Simulation summary

LDA run on 3R-MoS2 [R3m], -2% biaxial strain in the (0001) plane finished: calculated band gap = 0.75 eV
PBEsol run on TiCu [P-6m2], at 3 GPa finished: calculated band gap = 0.00 eV
HSE06@PBE run on Sb2Se3 [Pnma] finished: calculated band gap = 1.25 eV [lab value: band gap = 1.2 eV (300 K)]
r2SCAN run on ordered Ta0.5Nb0.5Co3Al2 [Pmm2] finished: calculated band gap = 0.00 eV
r2SCAN run on ordered NbAs0.5P0.5 [Pc], +1.5% uniaxial strain along [001], other dimensions held finished: calculated band gap = 0.00 eV
HSE06@PBE run on ordered ZnS0.5Se0.5 [R3m] finished: calculated band gap = 2.60 eV
RPBE run on ordered Ca0.5Sr0.5SnO3 [P4/mmm], at 4 GPa finished: calculated band gap = 1.76 eV
PBE run on TiNbSrBaO6 [P4mm], +2.4% biaxial strain in the (001) plane finished: calculated band gap = 0.00 eV
PBEsol run on rock-salt CsH finished: calculated band gap = 2.05 eV [lab value: band gap = 4.4 eV (at zero pressure)]
HSE06 run on NaCl-type SrTe, -2.4% uniaxial strain along [001] finished: calculated band gap = 2.56 eV [lab value: unstrained SrTe (Fm-3m): smallest direct gap = 3.6 eV (optical spectroscopy)]
PBE0 run on ordered Si0.375Ge0.625 [Cm] finished: calculated band gap = 1.48 eV
PBE run on V2Se8I [I422], on the lattice of Ta2Se8I finished: calculated band gap = 0.00 eV